Simulation summary

Task: estimate the r2SCAN result for SrGeTeS6 (space group P312).
Answer: mean electron effective mass 0.29 electron masses

Task: estimate the PET-OMat-S (machine-learned potential) result for Ba3NAs (space group No. 221) (under uniaxial strain of -0.5% in the [111] direction).
Answer: volume 33 Å³ per atom

Q: What does HSE06@PBE give for MgAl2SnO6 (space group No. 155) (at 4 GPa)?
A: The calculated smallest direct gap is 3.363 eV.

Task: estimate the PBEsol result for rock salt scandium arsenide (space group No. 225).
Answer: density of states within about 0.2 eV of the Fermi level 0.133 states/eV per atom, shear modulus (Hill average) 58.63 GPa, Young's modulus (Hill average) 145.6 GPa, elastic constant C11 216.4 GPa, elastic constant C12 32.46 GPa and elastic constant C44 43.02 GPa

Task: estimate the PBEsol result for gallium phosphide (space group No. 166) (biaxially strained by -0.5% in the (11-20) plane).
Answer: calculated smallest direct gap 1.105 eV
Experiment gives unstrained GaP (F-43m) a smallest direct gap of 2.78 eV (E0 end point of the alloy series).

Q: What does PET-MAD-S 1.6 (machine-learned potential) give for Tl-2201 (space group No. 139) (under uniaxial strain of +3% in the [110] direction)?
A: The volume is 16 Å³ per atom.
In the lab, unstrained Tl2Ba2CuO6 (Cmce) shows a volume of 15.87 Å³/atom (diffraction).

Q: What does PBEsol give for In5ScN6 (space group No. 146) (at the lattice parameters of In5AlN6)?
A: The calculated smallest direct gap is 0.756 eV.

Q: What does PBE give for cubic double perovskite strontium magnesium molybdate?
A: The density is 5.139 g/cm³, the mean distance to the nearest neighbour is 2.116 Å, the lattice constant a is 7.968 Å and the mean distance from the Mo site to its 6 nearest neighbours is 1.924 Å.

Q: What does r2SCAN give for lithium oxide (space group No. 224) (remark: doubtful: the cell is unstable against strain in DFT)?
A: The elastic constant C11 is 47.97 GPa, the elastic constant C12 is 57.31 GPa and the elastic constant C44 is 34.96 GPa.

Task: estimate the SevenNet-0 (machine-learned potential) result for CaMgGe (space group F-43m).
Answer: shear modulus (Hill average) 21.82 GPa, Young's modulus (Hill average) 55.59 GPa, elastic constant C11 81.97 GPa, elastic constant C12 20.38 GPa, elastic constant C44 17.28 GPa and Poisson's ratio (Hill average) 0.274

Task: estimate the GFN1-xTB (tight binding) result for Al4PAs2Sb (space group No. 121).
Answer: shear modulus (Hill average) 28.86 GPa, Young's modulus (Hill average) 76.16 GPa, elastic constant C11 94.39 GPa, elastic constant C12 57.71 GPa, elastic constant C13 58.82 GPa and elastic constant C33 93.36 GPa

Task: estimate the PBEsol+U result for wurtzite copper(I) iodide.
Answer: static dielectric constant 7
Measurements on CuI (F-43m) find a static permittivity of 6.5 (experimental value quoted from Hanson et al.).

Q: What does PBE+D3(BJ) give for tin monoxide (space group No. 31) (biaxially strained by +0.5% in the (010) plane) (remark: without LO-TO splitting)?
A: The highest zone-center phonon frequency is 464 cm⁻¹.

Q: What does PBE give for BaCuP (space group P63/mmc)?
A: The volume is 24 Å³ per atom.

Q: What does r2SCAN give for TiNbN2 (space group No. 141)?
A: The density of states within about 0.2 eV of the Fermi level is 0.452 states/eV per atom and the energy relative to the P2/m structure is 6.83 meV/atom.

Task: estimate the PBE result for antifluorite lithium telluride.
Answer: mean electron effective mass 0.36 electron masses

Q: What does rev-vdW-DF2 give for SnGe3Se2Te2 (space group No. 6) (biaxially strained by -1.5% in the (001) plane)?
A: The energy relative to the unstrained cell is 3.424 meV/atom and the mean in-plane stress, positive in tension is -1.344 GPa.

Task: estimate the PBE result for vacancy-ordered double perovskite cesium tin(IV) iodide (biaxially strained by +1% in the (110) plane).
Answer: volume 49 Å³ per atom
As measured, unstrained Cs2SnI6 (Fm-3m) has a volume of 43.67 Å³/atom (293 K, diffraction).

Q: What does r2SCAN give for anti-Ruddlesden-Popper Ba4Sb2O (under uniaxial strain of +3% in the [110] direction)?
A: The mean transverse strain is -0.722 %.

Q: What does MACE-MPA-0 (machine-learned potential) give for Si2SbAsTe5 (space group No. 156) (P3m1 ordered phase, 10% dissimilar pairs) (remark: doubtful: it includes the strain energy of another functional's geometry)?
A: The formation energy is 0.0 eV per atom.

Q: What does vdW-DF-cx give for C40 chromium disilicide?
A: The lowest optical phonon at the zone centre (negative if imaginary) is 208.5 cm⁻¹.

Q: What does PBE give for ordered Ga0.4Al0.6P (space group No. 119) (at 3 GPa)?
A: The static dielectric constant is 11.

Task: estimate the GFN1-xTB (tight binding) result for Ge5Si (space group No. 44) (biaxially strained by +1% in the (001) plane, cell otherwise fixed).
Answer: energy relative to the unstrained cell 2.293 meV/atom and mean in-plane stress, positive in tension 1.510 GPa

Task: estimate the PBEsol result for InGa2N3 (space group No. 156) (biaxially strained by +2% in the (0001) plane).
Answer: volume 13 Å³ per atom